Mg$_{5}$TiAl$_{2}$ (#21) by optB86b-vdW → atomic volume 19.7 Å3/atom
Li$_{4}$NI (#129) by r2SCAN+D3(BJ) → atomic volume 20.8 Å3/atom
AgZr3 (P-6m2) by HISS+SOC → atomic volume 22.3 Å3/atom [expt.: AgZr3 (P4/mmm): volume = 20.78 Å³/atom (diffraction)]
ordered Sn$_{0.25}$Si$_{0.75}$ (#164), under 1.5 GPa pressure by DFT (PBEsol) → atomic volume 22.8 Å3/atom
SnTiSSe$_{3}$ (#156) by rVV10 → atomic volume 24.0 Å3/atom
Mo$_{3}$S$_{5}$Te (#8) by rev-vdW-DF2 → atomic volume 19.7 Å3/atom
WN (#186) by r2SCAN meta-GGA → atomic volume 10.1 Å3/atom [expt.: WN (P-6m2): volume = 10.23 Å³/atom (diffraction)]
MnZn2CoSe4 (P-42m), +1.5% uniaxial strain along [001] by HSE03 → atomic volume 24.5 Å3/atom